DFT results

Calculations on trigonal tellurium (uniaxial strain ∥ [11-20]: +1.5%, transverse dimensions constant) with PBE+rVV10L yield an E_strain of 0.907 meV atom⁻¹ and a stress along the uniaxial loading direction (positive for tension) of 0.598 GPa. Calculations on AuInSn3 (space group Cc) (-1.5% uniaxial strain along [001]) with DFT-r2SCAN yield a D(E) averaged from about 0.2 eV below to about 0.2 eV above EF of 0.390 states/eV per atom, an E_strain of 0.872 meV atom⁻¹ and a stress along the uniaxial loading direction (positive for tension) of -0.689 GPa. Calculations on Cs2SrV4O12 (space group P4/mmm) with PBE+U yield a mean atomic volume of 19.5 Å³/atom. Experiment gives it a volume of 18.41 Å³/atom (diffraction). With SevenNet-l3i5 (machine-learned potential), we obtain for AuInAs2 (space group P4/mmm) an enthalpy of formation of 0.23 eV/atom. Calculations on InAlSn2O6 (space group R3) (+0.5% biaxial strain in the (0001) plane) with DFT-PBEsol yield a directionally averaged hole effective mass (harmonic mean) of 2.226 m0, an E_strain of 0.428 meV atom⁻¹ and an average of the two in-plane principal stresses (tension taken as positive) of 1.339 GPa. Calculations on Na2Zn2CSe (space group P4mm) (uniaxial strain ∥ [001]: +2.4%, transverse dimensions constant) with DFT-PBEsol yield a directionally averaged hole effective mass (harmonic mean) of 0.779 m0, an E_strain of 0.483 meV atom⁻¹ and a stress along the uniaxial loading direction (positive for tension) of 0.792 GPa. Calculations on Zr3Nb2C5 (space group I4/mmm) (same cell size and shape as Ta3Nb2C5) with DFT-r2SCAN yield a D(E) averaged from about 0.2 eV below to about 0.2 eV above EF of 0.262 states/eV per atom. Calculations on MgTaNbO6 (space group P42nm) ((001) plane strained biaxially by +1.5%) with MACE-MPA-0+D3(BJ) (machine-learned potential) yield an E_strain of 4.989 meV atom⁻¹ and an average of the two in-plane principal stresses (tension taken as positive) of 4.495 GPa. With DFT-PBEsol, we obtain for Be12Co (space group I4/mmm) ((001) plane strained biaxially by -1%) a D(E) averaged from about 0.4 eV below to about 0.4 eV above EF of 0.165 states/eV per atom, an E_strain of 1.912 meV atom⁻¹ and an average of the two in-plane principal stresses (tension taken as positive) of -3.802 GPa. Calculations on Ni3Sb (space group Pmmn) with DFT-PBEsol yield a D(E) averaged from about 0.2 eV below to about 0.2 eV above EF of 0.717 states/eV per atom. With DFT-PBE, we obtain for Ca3Mn4Ge4 (space group I-43m) a total magnetic moment per atom of 0.56 μB per atom. With HSE06@PBE, we obtain for BAlNP (space group R3m) (-1% biaxial strain in the (0001) plane) a calculated minimum direct band gap of 2.507 eV.